- TaHf<sub>2</sub>O<sub>2</sub>N<sub>3</sub> [Cmcm]: DFT (r2SCAN) K<sub>0</sub> 216 GPa
- Sr4Ir6O19 [I23]: DFT (r2SCAN) K<sub>0</sub> 112 GPa
- SbSe<sub>2</sub> [Cmc2<sub>1</sub>]: r2SCAN+rVV10 K<sub>0</sub> 29 GPa
- ScZr<sub>2</sub>N<sub>3</sub> (scandium zirconium nitride) [Immm]: DFT (r2SCAN) K<sub>0</sub> 248 GPa
- Au<sub>2</sub>AlO<sub>2</sub> (gold aluminum oxide) [R-3m]: DFT (r2SCAN) K<sub>0</sub> 179 GPa
- W<sub>6</sub>Ta<sub>2</sub>Sc<sub>5</sub>CuK<sub>2</sub>O<sub>32</sub> [P2]: DFT (r2SCAN) K<sub>0</sub> 114 GPa
- Sn<sub>3</sub>S<sub>2</sub>O<sub>24</sub>Se<sub>4</sub> [P-3]: r2SCAN+rVV10 K<sub>0</sub> 38 GPa
- barite-type barium chromate(VI): r2SCAN+U K<sub>0</sub> 55 GPa [experiment: bulk modulus = 53.3 GPa (powder, synchrotron X-ray diffraction in a diamond-anvil cell with helium)]
- Ca<sub>2</sub>Ta<sub>6</sub>C<sub>7</sub> (calcium tantalum carbide) [P-3m1]: DFT (r2SCAN) K<sub>0</sub> 173 GPa
- CdSr<sub>5</sub>P<sub>2</sub>F [I4/mcm]: DFT (r2SCAN) K<sub>0</sub> 38 GPa
- NdOBr (neodymium oxide bromide) [P4/nmm]: r2SCAN+rVV10 K<sub>0</sub> 51 GPa
- Cs<sub>2</sub>Ni<sub>9</sub>In<sub>7</sub>Sb<sub>4</sub> (cesium nickel indium antimonide) [R-3m]: r2SCAN+rVV10 K<sub>0</sub> 48 GPa
- Ca<sub>2</sub>Cu<sub>2</sub>Si (calcium copper silicide) [I4/mmm]: DFT (r2SCAN) K<sub>0</sub> 58 GPa
- Co(PO2Cl2)Cl·H2O [P21/c]: r2SCAN+U+rVV10 K<sub>0</sub> 21 GPa
- Ni3SnGe [Pmma]: DFT (r2SCAN) K<sub>0</sub> 159 GPa
- α-quartz beryllium difluoride [P3<sub>1</sub>21]: r2SCAN+rVV10 K<sub>0</sub> 29 GPa [experiment: BeF2 (amorphous): bulk modulus = 19 GPa (adiabatic)]
- Ba<sub>2</sub>Ru<sub>2</sub>Cu<sub>4</sub>P<sub>5</sub> (barium ruthenium copper phosphide) [I4mm]: DFT (r2SCAN) K<sub>0</sub> 84 GPa
- Fe5Co4 [I4/mmm]: DFT (r2SCAN) K<sub>0</sub> 199 GPa
- Pr<sub>2</sub>TeF<sub>4</sub> [R-3m]: r2SCAN+rVV10 K<sub>0</sub> 101 GPa
- α-thorium disilicide: DFT (r2SCAN) K<sub>0</sub> 111 GPa
- LiPaO<sub>3</sub> (lithium protactinium oxide) [I4<sub>1</sub>/amd]: r2SCAN+rVV10 K<sub>0</sub> 159 GPa
- Sn<sub>2</sub>W<sub>12</sub>Ta<sub>18</sub>Cs<sub>3</sub>Sb<sub>4</sub> [C2/m]: r2SCAN+rVV10 K<sub>0</sub> 70 GPa
- Ti<sub>2</sub>Ge<sub>2</sub>N [P6<sub>3</sub>/mmc]: DFT (r2SCAN) K<sub>0</sub> 152 GPa
- D022 Pd<sub>3</sub>Nb [I4/mmm]: DFT (r2SCAN) K<sub>0</sub> 217 GPa